Calculated properties

Calculations on TiSi5N8 (Pm) with HSE06 hybrid DFT yield a volume of 10.9 Å³/atom. With r2SCAN meta-GGA, we obtain for Ca2Pd2Sn (P4/mbm) (NM calculation) a volume of 22.4 Å³/atom. With GGA-PBEsol, we obtain for Cu5S3 (P63/mmc) a volume of 16.0 Å³/atom. Calculations on Ag4Hg4V3O12(AsO4) (Pm) with r2SCAN meta-GGA yield a volume of 14.2 Å³/atom. With r²SCAN+U, we obtain for La6O30W7 (R-3) a volume of 13.2 Å³/atom. Calculations on yttrium hypocarbide electride (R-3m) with r²SCAN+rVV10 yield a volume of 22.9 Å³/atom. As measured, it has a volume of 22.71 Å³/atom (diffraction). Calculations on CsISe2Si6Te4Zr6 (Cmcm) with r²SCAN+rVV10 yield a volume of 23.9 Å³/atom. Calculations on Hf3Co4Si4 (Immm) with r2SCAN meta-GGA yield a volume of 13.7 Å³/atom.